DFT results

S8 Sn1 Ti2 Zr1 (#10); HSE06+D3(BJ); calculated widest gap near the Fermi level: 0.726 eV; calculated gap between filled and empty levels: 0.726 eV
orthorhombic InVO$_4$, Ir incorporated on the In sublattice (Ir$_\text{In}$), 1 of 6 replaced; DD-r2SCANH; calculated widest gap near the Fermi level: 4.188 eV; calculated gap between filled and empty levels: 4.188 eV
I2 O7 Ti1 (#36), N incorporated on the O sublattice (NO) (site 1 of 4), 1 of 28 replaced; DD-RSH-CAM (remark: doubtful); calculated widest gap near the Fermi level: 2.389 eV
3R-AgGaO$_2$; HSE06; calculated widest gap near the Fermi level: 2.029 eV; calculated gap between filled and empty levels: 2.029 eV; vs observed: optical gap 2.38 eV (optical onset)
Cd3 Mg1 Se1 Te3 (#160), neutral vacancy on the Se sublattice (VSe), 32-site supercell; HSE06; calculated widest gap near the Fermi level: 1.737 eV; calculated gap between filled and empty levels: 1.737 eV
Cd5 S6 Zn1 (#157), Br incorporated on the S sublattice (BrS) (site 1 of 3), 1 of 18 replaced; TASK; calculated widest gap near the Fermi level: 2.696 eV; calculated gap between filled and empty levels: 0.000 eV
Ga1 La1 Se2 (#6); HSE06; calculated widest gap near the Fermi level: 0.918 eV; calculated gap between filled and empty levels: 0.918 eV
Ga2 In2 N5 Sc1 (#160); r2SCAN+D3(BJ)-ATM; calculated widest gap near the Fermi level: 0.934 eV; calculated gap between filled and empty levels: 0.934 eV
Bi2Sb2Se3Te3, sheet; HSE06; calculated widest gap near the Fermi level: 0.864 eV; calculated gap between filled and empty levels: 0.864 eV
CuGaBr4 (I-4), Sn substituting for Ga, 12.5% Sn; r2SCANh; calculated widest gap near the Fermi level: 1.597 eV; calculated gap between filled and empty levels: 0.930 eV; net spin moment of the cell: 1 μB; largest spin moment on one atom: 0.188 μB
Br2 Cl4 Rb2 Zr1 (#87), Hf incorporated on the Zr sublattice (HfZr), 1 of 4 replaced; HSE06; calculated widest gap near the Fermi level: 4.507 eV; calculated gap between filled and empty levels: 4.507 eV; vs observed: undoped Br2 Cl4 Rb2 Zr1 (alloy, Fm-3m): optical gap 3.78 eV (optical band gap)
Ag1 Ga1 Te2 (#122), Li incorporated on the Ag sublattice (LiAg), 1 of 8 replaced; r2SCAN; calculated widest gap near the Fermi level: 0.908 eV; calculated gap between filled and empty levels: 0.908 eV; vs observed: undoped Ag1 Ga1 Te2 (chalcopyrite, I-42d): band gap 1.32 eV (298 K, direct)